Calculated properties

GGA-PBE run on Sn2SeTe (space group R-3m, no. 166), +1.5% uniaxial strain along [1-100] finished: energy relative to the unstrained structure = 1.117 meV/atom, σ_uniaxial (tensile > 0) = 0.796 GPa
r2SCAN meta-GGA run on InAl2P3 (space group Pmm2, no. 25), +2% uniaxial strain along [010] finished: calculated lowest direct band-gap energy E_dir = 1.748 eV
RPBE run on bismuth(III) oxide (Bi2O3) (space group P-3m1, no. 164) finished: calculated lowest direct band-gap energy E_dir = 1.690 eV; vs experiment: Bi2O3 (β, tetragonal, P-421c): band gap 2.58 eV
GGA-PBE run on α-cristobalite silicon dioxide (space group P41212, no. 92) finished: ΔH_f = -2.81 eV per atom; vs experiment: formation enthalpy -906 kJ/mol (α-cristobalite, 298 K)
HSE06@PBE run on InSbS3, freestanding sheet, on the lattice of InSbSe3 (remark: doubtful) finished: valence band maximum below the vacuum level = 6.20 eV
rigid-ion Morse (force field) run on Ca2TiSnO6 (space group P4/mmm) finished: lowest Γ-point phonon frequency excluding acoustic modes (imaginary reported as negative) = 72.53 1/cm
r2SCAN meta-GGA run on Sc4YAlN6 (space group C2, no. 5) finished: average volume per atom = 11.5 Å3/atom
PBE+D3(BJ) run on 1T-titanium diselenide (space group P-3m1, no. 164), -1.2% biaxial strain in the (0001) plane finished: average volume per atom = 20.1 Å3/atom; vs experiment: unstrained TiSe2 (P-3m1): volume 21.60 Å³/atom (diffraction)
revTPSS run on ZrN (space group P63/mmc) (remark: doubtful) finished: average electron speed at the Fermi level = 4.776 10⁵ m/s
GGA-PBEsol run on Y2ScGaN4 (space group P2/m, no. 10) finished: m_h* (harmonic average over directions) = 0.327 mₑ, polycrystalline shear modulus in the Voigt-Reuss-Hill approximation = 99.65 GPa, modulus of elasticity (Hill average) = 252.0 GPa, polycrystalline Poisson's ratio ν (Hill average) = 0.265, longitudinal wave speed c_L in a polycrystal = 7.300 km s⁻¹
DFT-LDA run on zincblende aluminum arsenide (space group F-43m, no. 216) finished: bulk modulus = 75 GPa; vs experiment: bulk modulus 74 GPa (X-ray diffraction in a diamond anvil cell)
GGA-PBE run on InGaAl2O6 (space group R3, no. 146), -0.8% uniaxial strain along [0001] finished: energy relative to the unstrained structure = 0.634 meV/atom, σ_uniaxial (tensile > 0) = -2.222 GPa
GGA-PBEsol run on vacancy-ordered double perovskite Rb2SnBr6 (space group Fm-3m), at 2 GPa finished: Δn (n_e − n_o) = 0.000
HSE06 hybrid DFT run on CdZnSnO4 (space group Pmc21, no. 26) finished: calculated lowest direct band-gap energy E_dir = 1.989 eV
MACE-MPA-0 (machine-learned potential) run on Sn2O (space group I41/amd, no. 141) finished: ΔH_f = -0.60 eV per atom
GGA-PBEsol run on Y2Sc2InN5 (space group R3m, no. 160), -0.75% uniaxial strain along [0001] finished: m_h* (harmonic average over directions) = 0.561 mₑ, energy relative to the unstrained structure = 0.845 meV/atom, σ_uniaxial (tensile > 0) = -2.387 GPa